Computed values

At the SevenNet-0 (machine-learned potential) level, MoFe2 (P63/mmc) shows a cell volume per atom of 12.1 Å³ per atom.
In experiments on MoN (P63mc), the volume is 10.01 Å³/atom (diffraction). At the SevenNet-0 (machine-learned potential) level, zinc-blende MoN shows a cell volume per atom of 12.8 Å³ per atom.
At the SevenNet-0 (machine-learned potential) level, Cu2Ni5V (I4/mmm) shows a cell volume per atom of 11.2 Å³ per atom.
According to HSE, SnCoAg2S4 (I-4) (+1% biaxial strain in the (001) plane) has a cell volume per atom of 23.2 Å³ per atom.
At the GGA-PBEsol level, ZrVS4 (I-4) shows a cell volume per atom of 24.3 Å³ per atom.
At the optB86b-vdW level, ZrS3 (Cmcm) (at 1.5 GPa) shows a cell volume per atom of 20.3 Å³ per atom.
According to r²SCAN, BaVO3 (P21/m) has a cell volume per atom of 17.1 Å³ per atom.
According to GGA-PBEsol, Al4Pt2Ti (R-3m) (-1.5% biaxial strain in the (11-20) plane) has a cell volume per atom of 15.3 Å³ per atom.
At the HSE level, MgZnLa2Ge2 (Immm) shows a cell volume per atom of 24.3 Å³ per atom.
According to r²SCAN, Ir8Si (I4/mmm) has a cell volume per atom of 14.0 Å³ per atom.
In the lab, unstrained YSe (Fm-3m) shows a volume of 23.19 Å³/atom (diffraction). At the SOGGA level, rock-salt YSe (Fm-3m) (-1.6% uniaxial strain along [001]) shows a cell volume per atom of 22.5 Å³ per atom.
At the GGA-PBEsol level, ordered Ba0.5Sr0.5SnSe2 (P2/m) shows a cell volume per atom of 29.8 Å³ per atom.
According to HSE, ordered W0.25Mo0.75 (Fm-3m) (at 5 GPa) has a cell volume per atom of 15.3 Å³ per atom.
At the SevenNet-0 (machine-learned potential) level, ZnV2CrN (P4/mmm) shows a cell volume per atom of 11.7 Å³ per atom.
At the HSE06+D3 level, Xe (Im-3m) (at 1 GPa) shows a cell volume per atom of 55.4 Å³ per atom.
According to r2SCAN+D3(BJ), ordered SnTaS0.5Se3.5 (P3m1) (+1.6% biaxial strain in the (0001) plane) has a cell volume per atom of 24.4 Å³ per atom.
At the PET-OMat-S (machine-learned potential) level, MoTi3Si4C8 (R3m) (at 6 GPa) shows a cell volume per atom of 11.5 Å³ per atom.
At the rVV10 level, ZrSnPtSe3Te3 (Cm) shows a cell volume per atom of 27.6 Å³ per atom.
According to r²SCAN, GaAuU (P63/mmc) has a cell volume per atom of 19.8 Å³ per atom.
At the PET-OMat-S+D3(BJ) (machine-learned potential) level, C7H4BrNS (P21) (at 3 GPa) shows a cell volume per atom of 10.6 Å³ per atom.
According to optPBE-vdW, InCuIrHf (F-43m) has a cell volume per atom of 17.2 Å³ per atom.
According to r²SCAN, WCr6Si (Pm-3) has a cell volume per atom of 12.1 Å³ per atom.
At the r²SCAN level, SnPb3MgTe5 (R3m) shows a cell volume per atom of 32.7 Å³ per atom.
According to GGA-PBEsol, InAl5NAs5 (Pmm2) has a cell volume per atom of 21.2 Å³ per atom.
According to MACE-MPA-0 (machine-learned potential), Rh2MgBa3O8 (P-3m1) has a cell volume per atom of 16.1 Å³ per atom.
According to MACE-MPA-0 (machine-learned potential), Ga2InB2As5 (Imm2) has a cell volume per atom of 20.4 Å³ per atom.
According to MACE-MPA-0 (machine-learned potential), MnMoWV (P-43m) has a cell volume per atom of 14.2 Å³ per atom.
At the GGA-PBEsol level, TaRb3Se3Te (Cmc21) shows a cell volume per atom of 36.8 Å³ per atom.
According to r2SCAN+SOC, Ga3ZnAu2 (P42/mcm) has a cell volume per atom of 18.5 Å³ per atom.
At the GGA-PBEsol level, PdNi2PtLa4 (Pmm2) shows a cell volume per atom of 23.2 Å³ per atom.
According to GGA-PBEsol, InPt2Ca2 (C2/c) (+1% biaxial strain in the (100) plane) has a cell volume per atom of 22.3 Å³ per atom.
According to GGA-PBEsol, VPbZnMgO6 (R3) has a cell volume per atom of 11.4 Å³ per atom.